compound; symmetry; case; measured; functional; remark; result
Cu1 F5 Fe1; P2/m; -; -; PBE; -; "density ρ 3.31 g/cc; energy relative to competing phases 32 meV/atom; cohesive energy 3.91 eV/atom"
Tl2AgMoF6; Fm-3m; -; -; r²SCAN+U; the magnetic order is undecided; "maximum on-site magnetic moment 1.74 Bohr magnetons; μ_0M_s 0.20 T; lowest energy among non-FM spin configurations, referenced to FM 0.0 meV per magnetic atom"
Ca1 Ge4 Rh4 Sr1; P4/mmm; NSP calculation; -; r²SCAN; -; computed bandgap 0.0 eV
iron(III) fluoride; P6₃/mcm; -; FeF3 (trigonal, R-3c): formation enthalpy = -1042 kJ/mol; r²SCAN+U; -; formation energy from the elements -2.4 eV/atom
LuIr2B2; P4/nmm; no spin; -; r²SCAN; -; "density ρ 14.80 g/cc; cohesive energy 6.87 eV/atom; electronic density of states at the Fermi level N(E_F) 0.38 per eV per atom"
zinc hexafluorozirconate; R-3; -; -; r²SCAN; -; "density ρ 3.83 g/cc; energy relative to competing phases 15 meV/atom; cohesive energy 5.04 eV/atom"
manganese(II) fluoride; Pbcn; -; MnF2 (rutile, P42/mnm): ordered moment = 5 μB (for Mn); r²SCAN+U; -; "maximum on-site magnetic moment 4.24 Bohr magnetons; μ_0M_s 0.00 T; lowest energy among non-FM spin configurations, referenced to FM -18 meV per magnetic atom"
Cl5 Fe1 Rb2; P4/mmm; -; -; r²SCAN+U; -; computed bandgap 2.1 eV
brannerite-type MnV2O6; C2/m; -; band gap = 1.31 eV (powder, diffuse reflectance); G₀W₀@HSE06; -; "G0W0/HSE06 lowest spin-allowed direct bandgap 2.80 eV; CBM exchange splitting (G0W0, HSE06 starting point) 0.16 eV; bandgap from single-shot GW on top of HSE06 2.64 eV; VBM exchange splitting ΔE_ex (G₀W₀/HSE06) 1.97 eV"
Ba3 S4 Sn1; Pm-3m; -; -; r²SCAN+rVV10; -; average volume per atom 31 Å3/atom
F6 Mg1 Pd1 Rb2; I4/mmm; -; -; r²SCAN+rVV10; -; energy relative to competing phases 61 meV/atom
Cs1 O2 V1; Pnma; -; -; PBE+U; -; "maximum on-site magnetic moment 1.37 Bohr magnetons; μ_0M_s 0.00 T; lowest energy among non-FM spin configurations, referenced to FM -22 meV per magnetic atom"
TaWOs6; P63/mmc; -; -; PBE; -; net magnetization 0.0 Bohr magnetons per atom
CaMg2P2; P-3m1; -; -; PBE; -; formation energy from the elements -1.0 eV/atom
Gd1 Ir2 Nb1 Sb2; I-42d; -; -; r²SCAN; -; net magnetization 0.0 Bohr magnetons per atom
Be2 Br11 Tl3; C2; -; -; r²SCAN+rVV10; -; average volume per atom 30 Å3/atom
I1 Lu1 S1; Pmmn; -; I1 Lu1 S1 (hexagonal): density = 5.7 g/cm³ (X-ray density); r²SCANh; -; "computed direct gap E_g^dir 3.63 eV; density ρ 5.41 g/cc; energy relative to competing phases -26 meV/atom"
Fe2 Sc1 Si2; Pbcm; -; -; PBE; -; net magnetization 0.0 Bohr magnetons per atom
H4 Lu1 Na1 O8 Si2; P1; -; -; r²SCAN+rVV10; -; average volume per atom 9 Å3/atom
Fr2NiCl4; Cmcm; -; -; r²SCAN+U; -; average volume per atom 33 Å3/atom
As2 Fe2 Mg1; P2₁/m; -; -; r²SCAN; -; computed bandgap 0.1 eV
MnSeO₄·H₂O; C2/c; -; -; r²SCAN+U+rVV10; -; average volume per atom 11 Å3/atom
Cr1 H2 V1; C2/m; -; -; r²SCAN; -; "maximum on-site magnetic moment 2.62 Bohr magnetons; μ_0M_s 0.00 T; magnitude of the spin polarization at the Fermi level 0.0 %; lowest energy among non-FM spin configurations, referenced to FM -163 meV per magnetic atom"
F6 Mn1 Tl2; P4/nmm; -; -; r²SCAN+U; -; "maximum on-site magnetic moment 4.12 Bohr magnetons; μ_0M_s 0.00 T; lowest energy among non-FM spin configurations, referenced to FM -28.3 meV per magnetic atom"